Computed values

1. TaN (#194): r2SCAN+D3(BJ)+SOC atomic volume 10.5 Å^3/atom [experimental value: volume 9.89 Å³/atom (diffraction)]
2. Mg4SeTe3 (#38): DFT (r2SCAN) atomic volume 31.7 Å^3/atom
3. NaLuSe2 (#166): MACE-MPA-0 (machine-learned potential) atomic volume 25.0 Å^3/atom
4. Fe3Ni4 (Immm): DFT (r2SCAN) atomic volume 11.1 Å^3/atom
5. CdHg4SSe4 (#119): DFT (r2SCAN) atomic volume 28.7 Å^3/atom
6. IrCuB (#43): PET-MAD-S 1.6 (machine-learned potential) atomic volume 11.7 Å^3/atom [experimental value: volume 11.74 Å³/atom (diffraction)]
7. Nb3Mo2CrC4N2 (#12): DFT-PBEsol (remark: not the ground state; doubtful) atomic volume 10.3 Å^3/atom
8. TaNbC2 (P4/mmm): DFT (r2SCAN) atomic volume 11.3 Å^3/atom
9. LaY5Sb6 (C2/m): DFT-PBEsol atomic volume 29.4 Å^3/atom
10. Al2In3GaN2As4 (#8): DFT-PBEsol atomic volume 20.5 Å^3/atom
11. body-centered tetragonal In: hybrid DFT (HSE06) atomic volume 26.6 Å^3/atom [experimental value: volume 25.49 Å³/atom (diffraction)]
12. Mg3Y2LuIr2Au (Amm2): DFT (r2SCAN) atomic volume 20.7 Å^3/atom
13. SrNiGe2 (#63): SevenNet-l3i5 (machine-learned potential) atomic volume 20.2 Å^3/atom
14. NaCNS (#62): DFT-PBEsol atomic volume 18.8 Å^3/atom [experimental value: volume 19.36 Å³/atom (diffraction)]
15. Ag2S3 (#43): vdW-DF2 atomic volume 26.7 Å^3/atom
16. Nb3VSe8 (#44): rVV10 atomic volume 22.7 Å^3/atom
17. Ta5Pt3 (Cmmm): DFT (r2SCAN) atomic volume 16.8 Å^3/atom
18. Ta5Mo4Pt (P4/mmm): PET-MAD-S 1.6 (machine-learned potential) atomic volume 16.8 Å^3/atom
19. Pd2Cu (#139): MEAM (force field) atomic volume 13.3 Å^3/atom
20. Ti2MoIr3Si3 (#38): DFT-PBEsol atomic volume 14.2 Å^3/atom
21. Sr2SCl2 (#12): rVV10 atomic volume 29.7 Å^3/atom
22. TaRu3Al2 (P4/mmm): DFT-PBEsol atomic volume 14.0 Å^3/atom
23. UB2C (Pmma): r2SCAN+D4 atomic volume 10.6 Å^3/atom
24. K5LiSb2 (#166): optB88-vdW atomic volume 37.3 Å^3/atom
25. Sr2Ca2Bi2S (#69): DFT-PBEsol atomic volume 33.0 Å^3/atom
26. InGaAl2B2Sb6 (#5): DFT-PBEsol atomic volume 25.8 Å^3/atom
27. Ca3MgTi4O12 (#6): DFT-PBEsol atomic volume 10.8 Å^3/atom
28. Ta2CN (#187): DFT-PBEsol atomic volume 10.9 Å^3/atom
29. beta-cristobalite SiO2 (#122): vdW-DF3-opt2 atomic volume 14.6 Å^3/atom [experimental value: SiO2 (P3221): volume 12.55 Å³/atom (diffraction)]
30. Mn2CoNi (C2/m): MACE-MPA-0 (machine-learned potential) atomic volume 11.6 Å^3/atom
31. LuNi2Al5 (Immm): DFT-PBEsol atomic volume 15.7 Å^3/atom
32. Ag2Cd3HgAl2S8 (#6): PET-OMat-S (machine-learned potential) atomic volume 24.1 Å^3/atom